DFT results

## STe₅Zr₄ [C2/m, monoclinic], +3% biaxial strain in the (010) plane
HSE06 results
calculated band gap: 0.00 eV

## PdSeSnTe₃ [P3m1, trigonal], +1.5% biaxial strain in the (0001) plane
PBEsol+DMFT results
calculated band gap: 0.00 eV

## BeLi₂Sn [F4̄3m, cubic]
sX-LDA results
calculated band gap: 0.00 eV

## InGa7Te3Se5 [P3m1], +3% biaxial strain in the (0001) plane
r2SCAN+D3(BJ) results
volume: 28.3 Å³/atom

## C₁₄H₈S₂ [P2₁/c, monoclinic]
B3PW91 results
calculated smallest direct gap: 3.941 eV
experiment: optical gap 3.25 eV (powder, absorption edge in diffuse reflectance)

## SrLi4Ge3 [P4/mmm]
PBEsol results
remark: without LO-TO splitting
highest zone-center phonon frequency: 370 cm-1

## InSSn [R3̄m, rhombohedral]
optPBE-vdW results
formation energy: -0.32 eV/atom

## Sn3Zn3SeTe5 [P2/m]
HSE06 results
calculated band gap: 0.00 eV

## ZrNiSi3 [Cmmm], at 3 GPa
HISS+SOC results
calculated band gap: 0.00 eV

## Nb4Ni3Ir5 [Pm]
SevenNet-0 (machine-learned potential) results
remark: without LO-TO splitting
highest zone-center phonon frequency: 276 cm-1

## Br₂GeI₂Rb₂ [I4/mmm, tetragonal], +1% biaxial strain in the (001) plane
r²SCAN results
mean electron effective mass: 0.21 m_e

## Sc6Se5 [C2/m]
WC results
density of states within about 0.4 eV of the Fermi level: 0.586 states/eV per atom

## Pb₃S₂Te [Immm, orthorhombic]
B3PW91 results
calculated band gap: 1.10 eV

## Na4TeO5 [I4]
HISS results
calculated band gap: 4.46 eV

## AlSc₅SnZr [Amm2, orthorhombic]
HSE06 results
volume: 22.3 Å³/atom

## GePb₄Te₅ [I4, tetragonal]
r²SCAN results
remark: doubtful
hole mass (harmonic mean over directions): 0.191 m_e